Simulation summary

When Pt3Mg in Pm-3m is calculated with r²SCAN-L, the atomic volume is 15.5 Å³/atom. Experimentally, Pt3Mg (P4/mmm) has a volume of 14.00 Å³/atom (diffraction).
We ran optB86b-vdW on Ti$_6$Nb$_4$CoPd in I4/mmm, #139 (remark: doubtful: it includes the strain energy of another functional's geometry) and found that its mixing energy relative to Ti$_3$Nb$_2$Pd and Ti$_3$Nb$_2$Co in the P4/mmm structure is 17.34 meV per atom.